## Ca4Sc2Mn2O11 (space group P4/mmm), on the lattice of Ca4Al2Mn2O11
HSEsol results
total magnetic moment per atom: 0.32 Bohr magnetons per atom

## cubic perovskite RbMnF3, (001)-plane biaxial strain: +2.4%
PBE results
total magnetic moment per atom: 0.00 Bohr magnetons per atom

## orthorhombic ZnMn2O4 (space group Imma, No. 74), (001)-plane biaxial strain: +0.5%
PBE results
total magnetic moment per atom: 0.29 Bohr magnetons per atom

## cubic K2AgRuF6 (space group Fm-3m, No. 225)
PBE results
total magnetic moment per atom: 0.10 Bohr magnetons per atom

## tetragonal Ni3Fe (space group I4/mmm, No. 139), (001)-plane biaxial strain: +2.4%
PBE results
total magnetic moment per atom: 1.14 Bohr magnetons per atom
measured: unstrained Ni3Fe (Cu3Au type, Pm-3m): saturation moment per atom 1.2 μB (0 K, ordered state)

## orthorhombic TiNiP (space group Pnma, No. 62)
PBE results
total magnetic moment per atom: 0.00 Bohr magnetons per atom

## FePd (space group R-3m)
PBE results
total magnetic moment per atom: 1.60 Bohr magnetons per atom
measured: FePd (alloy, Fm-3m): saturation moment per atom 1.685 μB (magnetic induction)

## orthorhombic WVO4 (space group Cmmm, No. 65), FM state
TPSS results
total magnetic moment per atom: 0.36 Bohr magnetons per atom